Simulation summary

Cd3ZnS4 (P-4m2, no. 115), gallium-on-cadmium substitution (Ga(Cd)) (site 2 of 2), 1 in 12; DFT (r2SCAN); calculated largest energy gap near the Fermi level 1.577 eV; calculated energy of the lowest unoccupied state relative to the highest occupied state 0.000 eV
Nb2Co2GaSb (I-42d, no. 122), vanadium-on-niobium substitution, 1 in 8; vdW-DF2; calculated largest energy gap near the Fermi level 0.542 eV; calculated energy of the lowest unoccupied state relative to the highest occupied state 0.542 eV
Sr5O4 (I4/m, no. 87), barium-on-strontium substitution (Ba(Sr)) (5-fold site), 1 in 20; DFT (r2SCAN); calculated largest energy gap near the Fermi level 1.974 eV; calculated energy of the lowest unoccupied state relative to the highest occupied state 0.021 eV
LaScGeO5 (C2/c, no. 15), sulfur-on-oxygen substitution (S(O)) (site 1 of 3), 5% S; r2SCAN+rVV10; calculated largest energy gap near the Fermi level 3.053 eV; calculated energy of the lowest unoccupied state relative to the highest occupied state 3.053 eV
Cs2AuAs (Cmcm, no. 63); DFT (r2SCAN); calculated largest energy gap near the Fermi level 1.082 eV; calculated energy of the lowest unoccupied state relative to the highest occupied state 1.082 eV
monoclinic Cu2SiS3 (Cc), Cr substituting for Cu (site 1 of 2), 8.33% Cr; TASK; calculated largest energy gap near the Fermi level 1.484 eV; calculated energy of the lowest unoccupied state relative to the highest occupied state 1.484 eV [experiment: undoped Cu2SiS3 (Cc): band gap 2.56 eV (powder)]
W2Mo3S9Se, nitrogen-on-sulfur substitution (N(S)) (site 8 of 9) in a sheet, 11.1% N; rVV10; calculated largest energy gap near the Fermi level 0.356 eV; calculated energy of the lowest unoccupied state relative to the highest occupied state 0.000 eV
rutile-type SiO2, lead-on-silicon substitution (Pb(Si)), 1 in 16; hybrid DFT (HSE06); calculated largest energy gap near the Fermi level 5.537 eV; calculated energy of the lowest unoccupied state relative to the highest occupied state 5.537 eV [experiment: undoped SiO2 (P42/mnm): optical gap 8.75 eV (single crystal, 290 K, optical absorption threshold)]
M-type LuTaO4, lanthanum-on-lutetium substitution (La(Lu)), 1 in 4; HSE12; calculated largest energy gap near the Fermi level 6.167 eV; calculated energy of the lowest unoccupied state relative to the highest occupied state 6.167 eV
K2NaGaI4 (P2/m, no. 10), selenium-on-iodine substitution (Se(I)) (next to 2 Ga, 3 K and 1 Na), 6.25% Se; hybrid DFT (HSE06) (remark: doubtful: the cell's symmetry or starting geometry may have kept it from a lower structure); calculated largest energy gap near the Fermi level 2.526 eV; calculated energy of the lowest unoccupied state relative to the highest occupied state 0.574 eV; largest single-site spin moment (m_max) 0.223 μ_B
Pb7S3Se4 (C2/m, no. 12), neutral sulfur-site vacancy (V(S)) (site 2 of 2), 28-atom cell; B3LYP; calculated largest energy gap near the Fermi level 0.901 eV; calculated energy of the lowest unoccupied state relative to the highest occupied state 0.901 eV
GaAlAs2 (Pm), neutral Al vacancy (site 3 of 3), 48-atom cell; hybrid DFT (HSE06); calculated largest energy gap near the Fermi level 1.643 eV; calculated energy of the lowest unoccupied state relative to the highest occupied state 0.000 eV
RbC2N2I3 (Pmmn, no. 59), tellurium-on-iodine substitution (Te(I)) (1-fold site), 1 in 12; DFT (PBEsol); calculated largest energy gap near the Fermi level 2.062 eV; calculated energy of the lowest unoccupied state relative to the highest occupied state 0.409 eV
MgCu2SiS2Se2 (C2, no. 5), phosphorus-on-sulfur substitution (P(S)), 1 in 8; hybrid DFT (HSE06); calculated largest energy gap near the Fermi level 2.011 eV; calculated energy of the lowest unoccupied state relative to the highest occupied state 0.000 eV
Y3CuSiS7 (P6_3, no. 173), selenium-on-sulfur substitution (Se(S)) (site 1 of 3), 1 in 28; DFT (r2SCAN); calculated largest energy gap near the Fermi level 2.078 eV; calculated energy of the lowest unoccupied state relative to the highest occupied state 2.078 eV
La2Zr2O7 pyrochlore; AM05; calculated largest energy gap near the Fermi level 3.931 eV; calculated energy of the lowest unoccupied state relative to the highest occupied state 3.931 eV
BaSr2AlO4F (I4/mcm), Cd substituting for Sr, 1 in 8; DFT (PBEsol); calculated largest energy gap near the Fermi level 3.134 eV; calculated energy of the lowest unoccupied state relative to the highest occupied state 3.134 eV
In3Ga5Se4S4 (P3m1, no. 156); M06-2X; calculated largest energy gap near the Fermi level 4.096 eV; calculated energy of the lowest unoccupied state relative to the highest occupied state 4.096 eV
CuGa3As2Te2 (P-4m2, no. 115), bismuth-on-arsenic substitution (Bi(As)), 1 in 8; r2SCANh; calculated largest energy gap near the Fermi level 0.696 eV; calculated energy of the lowest unoccupied state relative to the highest occupied state 0.696 eV
SrP2 (P2_1/c, no. 14), antimony-on-phosphorus substitution (Sb(P)) (site 2 of 3), 1 in 24; hybrid DFT (HSE06); calculated largest energy gap near the Fermi level 1.389 eV; calculated energy of the lowest unoccupied state relative to the highest occupied state 1.389 eV [experiment: undoped SrP2 (P21/c): band gap 1.3 eV (UV-vis spectroscopy)]
CdZn3S2Se2 (P-4m2, no. 115); hybrid DFT (HSE06); calculated largest energy gap near the Fermi level 2.402 eV; calculated energy of the lowest unoccupied state relative to the highest occupied state 2.402 eV
Zn3Mo2O9 (P21/m); PBE0; calculated largest energy gap near the Fermi level 5.557 eV; calculated energy of the lowest unoccupied state relative to the highest occupied state 5.557 eV
TiSn2Pt2Se10, 2D form; DFT (r2SCAN); calculated largest energy gap near the Fermi level 0.473 eV; calculated energy of the lowest unoccupied state relative to the highest occupied state 0.473 eV
HgZn3Se2Te2 (R3m, no. 160), arsenic-on-selenium substitution (As(Se)) (next to 1 Hg and 3 Zn), 12.5% As; hybrid DFT (HSE06) (remark: doubtful); calculated largest energy gap near the Fermi level 0.714 eV; total spin moment m_s of the cell 0.000 μ_B; largest single-site spin moment (m_max) 0.000 μ_B
bixbyite In2O3; hybrid DFT (HSE06); calculated largest energy gap near the Fermi level 2.632 eV; calculated energy of the lowest unoccupied state relative to the highest occupied state 2.632 eV [experiment: band gap 2.7 eV]
Mg5Ni3O8 (R-3m), neutral Mg vacancy (site 3 of 3), 32-atom cell; hybrid DFT (HSE06) (remark: doubtful); calculated largest energy gap near the Fermi level 1.694 eV
BiSF (Pnma); HSE06+D3(BJ); calculated largest energy gap near the Fermi level 2.716 eV; calculated energy of the lowest unoccupied state relative to the highest occupied state 2.716 eV
CdZn3Se3Te (R3m, no. 160), neutral zinc-on-tellurium antisite defect (Zn(Te)), 32-atom cell; hybrid DFT (HSE06); calculated largest energy gap near the Fermi level 0.978 eV; calculated energy of the lowest unoccupied state relative to the highest occupied state 0.721 eV; total spin moment m_s of the cell 2 μ_B; largest single-site spin moment (m_max) 0.240 μ_B
Zn2TiO4 (P4322); DSH; calculated largest energy gap near the Fermi level 5.509 eV; calculated energy of the lowest unoccupied state relative to the highest occupied state 5.509 eV [experiment: Zn2TiO4 (cubic inverse spinel, Fd-3m): optical gap 3.56 eV (direct Tauc plot, phase assigned within multiphase powder, diffuse reflectance Tauc plot)]
YSc3In2N6 (P-3m1, no. 164); hybrid DFT (HSE06); calculated largest energy gap near the Fermi level 1.968 eV; calculated energy of the lowest unoccupied state relative to the highest occupied state 1.968 eV
RbH4VO2F4 (C2/c), neutral O vacancy, 24-atom cell; sX-LDA (remark: doubtful); calculated largest energy gap near the Fermi level 4.548 eV
MgTl2SnS4 (I-42m, no. 121), antimony-on-tin substitution (Sb(Sn)), 1 in 4; hybrid DFT (HSE06); calculated largest energy gap near the Fermi level 0.825 eV; calculated energy of the lowest unoccupied state relative to the highest occupied state 0.422 eV; total spin moment m_s of the cell 1 μ_B; largest single-site spin moment (m_max) 0.156 μ_B